DFT results

Task: estimate the HSE06@PBE result for chalcopyrite LiGaTe2.
Answer: calculated VBM–CBM gap 2.39 eV
As measured, LiGaTe2 (I-42d) has a band gap of 2.41 eV (chalcopyrite, single crystal, 298 K).

Q: What does DFT-PBEsol give for LaSc3P4 [Pm-3m]?
A: The E_f is -1.40 eV per atom.

Q: What does DFT-PBEsol give for orthorhombic TiPt2 [Cmmm]?
A: The bulk modulus B is 244 GPa.

Task: estimate the DFT-PBEsol result for L12 PdCu3 ((001) biaxial strain, ε∥ = +1.6%, ε⊥ = 0).
Answer: bulk resistivity at room temperature 3.0 μΩ-cm

Q: What does DFT-PBEsol give for tetragonal Pt2CuAl [P4/mmm] (remark: without LO-TO splitting)?
A: The top zone-centre optical mode is 266 cm⁻¹.

Q: What does PET-OMAD-S (machine-learned potential) give for rhombohedral NbSiC2 [R3m] (remark: without LO-TO splitting)?
A: The top zone-centre optical mode is 720 cm⁻¹.

Task: estimate the PET-OMAD-S (machine-learned potential) result for fluorite CdF2 [Fm-3m] (remark: without LO-TO splitting).
Answer: top zone-centre optical mode 301 cm⁻¹
In the lab, CdF2 (Fm-3m) shows a highest zone-centre phonon of 315 cm⁻¹ (300 K, Raman scattering).

Task: estimate the PET-MAD-S 1.6 (machine-learned potential) result for tetragonal CdAs2 [I4122] (pressurized to 1.5 GPa).
Answer: average lattice thermal conductivity at 300 K 3.168 W m⁻¹ K⁻¹, lattice thermal conductivity perpendicular to the c axis at 300 K 2.477 W m⁻¹ K⁻¹, lattice thermal conductivity κL along c at 300 K 4.551 W m⁻¹ K⁻¹ and orientation-averaged phonon thermal conductivity at 300 K for isotopically pure material 3.188 W m⁻¹ K⁻¹

Q: What does MEAM (force field) give for B1 TiC ((001) biaxial strain, ε∥ = +1.6%, ε⊥ = 0)?
A: The strain energy is 10.26 meV atom⁻¹ and the mean in-plane normal stress in the tension-positive convention is 9.147 GPa.

Task: estimate the DFT-PBEsol result for tetragonal Pt2Si [I4/mmm] (pressurized to 6 GPa).
Answer: volume change -2.444 %

Q: What does PBEsol+D3 give for wurtzite ZnS (under biaxial strain of -2% in the (0001) plane)?
A: The cell volume per atom is 18.2 Å^3/atom.
In the lab, unstrained ZnS (P63mc) shows a volume of 19.81 Å³/atom (diffraction).

Task: estimate the GLLB-SC result for cubic CaF2 (under biaxial strain of +1% in the (111) plane).
Answer: calculated smallest valence-to-conduction band gap at the same k-point 13.21 eV
In experiments on unstrained CaF2 (Fm-3m), the smallest direct gap is 12.1 eV (far-UV reflectance).